DFT results

1. rhombohedral Bi2Te3 (space group R-3m): revPBE (remark: it relaxed far from the starting structure) ε∞ 13.4 [measured: electronic permittivity 85 (single crystal, in the basal plane, infrared optics)]
2. Sc5Pb3 (space group P6_3/mcm): PBE formation energy per atom -0.47 eV per atom [measured: formation enthalpy -490.4 kJ/mol (high-temperature direct synthesis calorimetry)]
3. FeAl (space group Pm-3m): optB88-vdW formation energy per atom -0.34 eV per atom [measured: formation enthalpy -50 kJ/mol (B2)]
4. rutile MgF2 (space group P4_2/mnm), on the r2SCAN structure: HSE06 calculated min. direct gap 9.47 eV [measured: band gap 12.2 eV]
5. ZB InAs: PBEsol, Reuss's bound at 300 K, on the crystal relaxed again in that K0 54 GPa [measured: bulk modulus 60 GPa (zincblende)]
6. NiSO4 (space group Cmcm): PBE a-axis length 5.201 Å, cell parameter along the b axis 7.971 Å, c 6.438 Å [measured: a = 5.155, b = 7.842, c = 6.338 Å (diffraction, on the paper's own axes)]
7. monoclinic CuO: RPBE (remark: the same as without the splitting, since it is a metal in RPBE) maximum Gamma-point phonon wavenumber with the LO-TO correction 499 cm^-1
8. Ti2CS (space group P6_3/mmc): HSEsol a-axis length 3.153 Å, c 11.096 Å [measured: a = 3.21, c = 11.2 Å (hexagonal)]
9. BaCuB2O5 (space group C2): PBEsol+U (remark: on the crystal relaxed again in that, with a U of 7 eV on Cu) static dielectric constant κ 8.6 [measured: static permittivity 7.3 (ceramic, microwave frequency)]
10. LaNi (space group Cmcm): PBE cell volume per atom 23.1 Å^3/atom
11. CuB2O4 (space group I-42d): r2SCANh a-axis length 11.457 Å, c 5.612 Å [measured: a = 11.506, c = 5.644 Å (tetragonal)]
12. Lu5Sn3 (space group P63/mcm): r2SCANh formation energy per atom -0.77 eV per atom
13. portlandite Ca(OH)2: PBE a-axis length 3.620 Å, c 5.002 Å [measured: a = 3.593, c = 4.909 Å (portlandite (CdI2 type), 299 K, X-ray diffraction)]
14. Tl2Te (space group C2/c): AM05 cell volume per atom 33.3 Å^3/atom [measured: volume 32.68 Å³/atom (293 K, diffraction)]
15. Rh (space group Fm-3m): B3LYP θD 465 K [measured: Debye temperature 478 K (from the low-temperature heat capacity, on a sample of 99.98% purity)]
16. Na2Ti3O7 (space group P2_1/m): RPBE cell volume per atom 12.8 Å^3/atom [measured: volume 12.16 Å³/atom (diffraction)]
17. alpha-ZrPt: OFR2 a-axis length 3.432 Å, cell parameter along the b axis 10.336 Å, c 4.256 Å
18. α-Hf: r2SCAN cell volume per atom 22.4 Å^3/atom [measured: volume 22.38 Å³/atom (diffraction)]
19. α-La: B3LYP magnetic moment 0.00 Bohr magnetons per atom
20. lillianite (Pb3Bi2S6): OFR2 K0 54 GPa
21. rocksalt NaF: B3LYP θD 487 K [measured: Debye temperature 492 K (from elastic constants at 4.2 K)]
22. Na2SO3 (space group P-3): HSEsol a-axis length 5.421 Å, c 6.047 Å [measured: a = 5.45, c = 6.14 Å (G3_2)]
23. PbVO2(SeO3)F (space group Pbca): r2SCANh cell volume per atom 14.4 Å^3/atom [measured: volume 14.46 Å³/atom (293 K, diffraction)]
24. 2H-SnS2 (space group P-3m1): PBEsol single-crystal elastic constant C33 11.2 GPa, single-crystal elastic constant C44 5.6 GPa, single-crystal elastic constant C66 45.5 GPa [measured: C33 39 GPa (2H (also labelled 1T), trigonal berndtite, single crystal, 295 K, rho*v_L^2 from time-domain Brillouin scattering velocity)]